According to DFT-r2SCAN, AcRhAlSi₂ (space group I4mm, no. 107) has a volume of 19.6 Å³ per atom.

At the HSE06+D3 level, I-Cu₂WSe₄ shows a calculated band gap of 1.85 eV.

At the VASP (PBEsol with hybrid band edges) level, GaAs with 10^17.85 beryllium dopant atoms per cubic centimetre, synthesized at 800 °C with the anion share set to 0.5 (remark: in holes, at the solubility limit) shows a log10 doping limit (cm⁻³) of 19.95.

Experimentally, FeSi (P213) has a formation enthalpy of -78.5 kJ/mol, or -0.407 eV per atom (at 298 K, by metal solution calorimetry). At the DFT-r2SCAN level, epsilon-FeSi (space group P2₁3, no. 198) shows a formation enthalpy of -0.28 eV atom⁻¹.